Simulation summary

formula; symmetry; case; measured; theory; remark; result
NbHfPb2O6; No. 123; -1.2% biaxial strain in the (110) plane; -; PET-OMAD-S (machine-learned potential); -; volume 13.3 Å³/atom
ordered Cs0.5Na0.5F; No. 123; -; -; mBJ; doubtful; electron effective mass 0.74 m_e
GaLiSSe; No. 24; -; -; HSE06 hybrid DFT; -; calculated band gap 3.44 eV
MnBr2; C2/m; -; -; rVV10; doubtful; electron effective mass 1.95 m_e
SnMgCSe; No. 160; -; -; DFT (PBEsol); -; "shear modulus (Hill average) 15.79 GPa; Young's modulus (Hill average) 42.86 GPa; elastic constant C11 91.77 GPa; elastic constant C12 45.19 GPa; elastic constant C13 23.02 GPa; elastic constant C33 87.29 GPa"
ZnMg2O3; No. 139; +0.75% biaxial strain in the (001) plane; -; DFT (PBEsol); -; volume 9.6 Å³/atom
NiHfSi2; No. 51; at 12 GPa; -; DFT (PBE); -; density of states within about 0.2 eV of the Fermi level 0.482 states/eV per atom
ordered Zr0.75Ti0.25O2; No. 21; -2.25% biaxial strain in the (100) plane; -; r2SCANh; -; calculated smallest direct gap 4.200 eV
ordered InGa0.5Al0.5S3; No. 187; -; -; DFT (PBEsol); -; "lattice constant a 3.948 Å; lattice constant c 15.30 Å; density 4.171 g/cm³; mean distance to the nearest neighbour 2.429 Å; shortest distance from S to its first shell of neighbours 2.279 Å; longest distance from S to its first shell of neighbours 2.655 Å"
Al6PAs3Sb2; No. 8; at 2 GPa; -; DFT (PBE); -; volume 24.3 Å³/atom
ordered In0.5Ga0.5N; No. 156; P3m1 order with 38% unlike pairs; -; DFT (PBE); doubtful: it includes the strain energy of another functional's geometry; energy relative to the P3m1 order with 25% unlike pairs 0.876 meV/atom
AlIn5P6; No. 156; -; -; PBEsol+D3(BJ); -; formation energy -0.18 eV/atom
ScYN2; No. 156; -; -; PET-MAD-S 1.6 (machine-learned potential); -; "shear modulus (Hill average) 133.5 GPa; Young's modulus (Hill average) 315.0 GPa; elastic constant C11 333.6 GPa; elastic constant C12 77.98 GPa; elastic constant C13 73.88 GPa; elastic constant C33 357.2 GPa"
LuTeVO6; No. 163; -; -; PBE+U; -; volume 12.6 Å³/atom
ZrTiNb4N6; C2; -; -; DFT (PBEsol); -; density of states within about 0.4 eV of the Fermi level 0.404 states/eV per atom
Mn2YbSb2; No. 164; -3% biaxial strain in the (0001) plane, other dimensions held; -; SevenNet-l3i5 (machine-learned potential); -; "energy relative to the unstrained cell 7.616 meV/atom; mean in-plane stress, positive in tension -1.409 GPa"
ordered Sn0.5Ge0.5S2; No. 65; -; -; DFT (PBE); -; volume 22.4 Å³/atom
NbTaC; No. 156; P3m1 order with 50% unlike pairs; -; DFT (PBE); -; "lattice constant a 3.127 Å; lattice constant c 24.88 Å; density 11.27 g/cm³; mean distance to the nearest neighbour 2.195 Å"
Ni3PdSi4; No. 6; -; -; DFT (PBE); -; density of states within about 0.2 eV of the Fermi level 0.316 states/eV per atom
Al4PN3; P-43m; -; -; DFT (PBE); -; formation energy -0.96 eV/atom
willemite-II Si3N4; -; -; Si3N4 (cubic spinel, Fd-3m): band gap 4.8 eV (powder, soft X-ray absorption and emission spectroscopy); BLYP; -; calculated smallest direct gap 4.232 eV
Ba2CsAsCl2; No. 187; +2.25% uniaxial strain along [11-20]; -; DFT (PBE); -; lowest optical phonon at the zone centre (negative if imaginary) 21.99 cm⁻¹
TiMoCSn; No. 25; -; -; MACE-MPA-0 (machine-learned potential); -; formation energy 0.68 eV/atom
ordered In0.75Ga0.25P; No. 121; -; In0.75Ga0.25P (P63mc): band gap 1.6 eV (nanostructure, 10 K, photoluminescence assigned to band-to-band emission); DFT (PBEsol); -; calculated band gap 0.00 eV
PbGeP2; No. 160; on the lattice of PbGeAs2; -; rev-vdW-DF2; -; "mean distance to the nearest neighbour 2.462 Å; mean distance from the P site to its first shell of neighbours 2.460 Å"
Sn2NF4Cl; No. 47; -; -; PET-MAD-S 1.6 (machine-learned potential); -; volume 20.0 Å³/atom
Al2Ir; No. 123; +1% uniaxial strain along [110]; -; RPBE; -; calculated band gap 0.00 eV
Ge2V2Te5; No. 164; P-3m1 order with 43% unlike pairs; -; vdW-DF-C09; doubtful: it includes the strain energy of another functional's geometry; energy relative to the P-3m1 order with 29% unlike pairs -13.23 meV/atom
Ru2GeSi; P4/mmm; +2% biaxial strain in the (110) plane; -; DFT (PBE); -; "density of states within about 0.2 eV of the Fermi level 0.178 states/eV per atom; mean Fermi velocity 7.457 10⁵ m/s; energy relative to the unstrained cell 9.943 meV/atom; mean in-plane stress, positive in tension 5.478 GPa"
LaGeGa; No. 119; -; -; DFT (PBE); -; formation energy -0.73 eV/atom
Cu3Cd3P4; No. 111; -; -; PET-OMat-S (machine-learned potential); -; lowest optical phonon at the zone centre (negative if imaginary) 37.08 cm⁻¹
ordered FeSe0.5Te0.5; No. 59; -2.4% uniaxial strain along [001]; -; DFT (PBEsol); -; "density of states within about 0.2 eV of the Fermi level 0.988 states/eV per atom; spin polarisation near the Fermi level -18.38 %; largest spin moment on one atom 1.519 μB; energy relative to the unstrained cell 3.749 meV/atom; uniaxial stress, positive in tension -3.128 GPa"